DFT results

At the r²SCANh level, rock-salt cesium fluoride in Fm-3m shows a static dielectric constant κ of 8.2. In the lab, it shows a static permittivity of 8.08 (NaCl structure, 300 K, 500 Hz to 20 MHz).
At the HSEsol level, rhombohedral CsGeCl3 in R3m shows a calculated direct band gap of 2.57 eV.
At the PBE level, Ga$_3$Ce$_3$Ge$_2$O$_{10}$S$_3$ in P-62c shows a magnetic moment of 0.14 μB per atom.
According to optB88-vdW, rock-salt scandium nitride in Fm-3m has a V/N of 11.4 A^3/atom. In the lab, it shows a volume of 11.46 Å³/atom (diffraction).
According to vdW-DF2, rock-salt gadolinium nitride has a lattice parameter along the a axis of 5.089 Å. In experiments on GdN (Fm-3m), a = 4.97 Å (fcc).
At the PBEsol level, Er$_2$Ba$_3$P$_4$S$_{16}$ in Pbcn shows a V/N of 23.9 A^3/atom. Experiment gives it a volume of 24.56 Å³/atom (293 K, diffraction).
According to rVV10, iridium disulfide in Pnma has a lattice parameter along the a axis of 20.252 Å, a unit cell dimension b of 3.636 Å and a c of 5.736 Å. Experimentally, it has a = 19.791, b = 3.567, c = 5.624 Å (diffraction, on the paper's own axes).
According to PBE0, clinopyroxene calcium magnesium metasilicate has a polycrystalline shear modulus G of 69.8 GPa, a tensile modulus (isotropic) of 172 GPa, a Poisson's ratio (polycrystalline average) of 0.236, a single-crystal elastic constant C11 of 202 GPa, a single-crystal elastic constant C12 of 69.1 GPa and a single-crystal elastic constant C13 of 55.5 GPa. In the lab, CaMgSi2O6 (C2/c) shows a shear modulus of 67 GPa (pyroxene, 300 K), a Young's modulus of 160.3 GPa (diopside) and a Poisson's ratio of 0.26 (diopside).
At the r²SCAN+D3 level, trirutile zinc tantalate (remark: of the electrons alone, at long wavelengths) shows a n of 2.26 and a double refraction of 0.0793.
At the LDA level, gillespite (FeBaSi$_4$O$_{10}$) shows a lattice parameter along the a axis of 7.439 Å and a c of 15.982 Å. As measured, FeBaSi4O10 (P4/ncc) has a = 7.495, c = 16.05 Å (gillespite, X-ray diffraction).
According to optB86b-vdW, eulytine-type bismuth germanate has a V/N of 15.4 A^3/atom. Experimentally, it has a volume of 15.34 Å³/atom (diffraction).
According to HSE06, ScF3 in Pm-3m (remark: of the electrons alone, at long wavelengths) has a n of 1.42 and a double refraction of 0.000. Measurements on it find a refractive index of 1.401 (at 589 nm).